Calculated properties

At the GFN1-xTB (tight binding) level, niobium (Nb) (+1.5% isotropic strain within the (001) plane) shows a mean atomic volume of 19.3 Å3/atom. In the lab, unstrained Nb (Im-3m) shows a volume of 18.56 Å³/atom (diffraction).
At the SevenNet-l3i5 (machine-learned potential) level, Au₂SrSnO₄ in #164 shows a mean atomic volume of 17.8 Å3/atom.
At the PET-MAD-S 1.6+D3(BJ) (machine-learned potential) level, rhombohedral lithium niobate in #161 (-3% strain applied along the [11-20] axis) shows a mean atomic volume of 10.2 Å3/atom. As measured, unstrained LiNbO3 (R3c) has a volume of 10.61 Å³/atom (293 K, diffraction).
According to rev-vdW-DF2, SnPbSSe in Pm (-0.75% uniaxial strain along [010]) has a mean atomic volume of 26.8 Å3/atom.